Calculated properties

r2SCAN gives KAgCl3 (space group R-3c) (+1.6% biaxial strain in the (0001) plane) a volume of 25.9 Å³/atom.
r2SCAN gives Ca2BiI (space group P4/mmm) a volume of 34.4 Å³/atom.
r2SCAN+D3(BJ) predicts that C7H6N4S (space group P-1) (under 1.5 GPa) has a longest distance from C to its first shell of neighbours of 1.480 Å and a change in volume of -9.173 %.
PET-OMat-S (machine-learned potential) gives Rb2BaPb2Te4 (space group C2/m) a lowest optical phonon at the zone centre (negative if imaginary) of 28.09 cm⁻¹.
rSCAN gives MgRhNiIn (space group F-43m) an energy of formation of -0.39 eV/atom.
PET-OMat-S (machine-learned potential) gives Mn3Sn2 (space group Pnma) a volume of 17.3 Å³/atom.
SevenNet-l3i5 (machine-learned potential) gives MgGa2SnN4 (space group Pmm2) (uniaxial strain ∥ [010]: -3.6%) a volume of 12.8 Å³/atom.
r2SCAN gives La4Pt2Pd2As3P (space group C2) (biaxially strained by +2% in the (001) plane) a longest distance from As to its first shell of neighbours of 2.612 Å and a strain normal to the (001) plane of -1.619 %.
r2SCAN gives orthorhombic Bi2Se3 (space group Pnma) (uniaxial strain ∥ [010]: +0.75%) a volume of 29.8 Å³/atom. In experiments on unstrained Bi2Se3 (Pnma), the volume is 28.11 Å³/atom (diffraction).
HSE06 gives TiZrVTe6 (space group Cm) (biaxially strained by +1.6% in the (001) plane, cell otherwise fixed) a density of states within about 0.2 eV of the Fermi level of 0.191 states/eV per atom, a spin polarisation near the Fermi level of 8.15 % and a largest spin moment on one atom of 1.992 μB.
PBEsol gives Ca2Li4Zn3Ga (space group P-4m2) a volume of 19.9 Å³/atom.
LDA predicts that tetragonal perovskite BaTiO3 has a volume of 12.3 Å³/atom. Experiment gives it a volume of 12.86 Å³/atom (diffraction).